Simulation summary

monoclinic Y2CoGa2 (space group C2/m) by r²SCAN => log moment slope with log volume 1.05, hydrostatic bulk modulus 74.9 GPa
orthorhombic iron(II) orthosilicate (Fe2SiO4) (space group Pnma) by r²SCAN+U => log moment slope with log volume 0.06, hydrostatic bulk modulus 136 GPa; vs experiment: bulk modulus = 137.9 GPa (ultrasonic resonance)
monoclinic Eu3Ga2As4 (space group C2/c) by r²SCAN+rVV10 => log moment slope with log volume 0.00, hydrostatic bulk modulus 51.7 GPa
orthorhombic LaCoZr2N4 (space group Cmcm) by r²SCAN => log moment slope with log volume 0.80, hydrostatic bulk modulus 201 GPa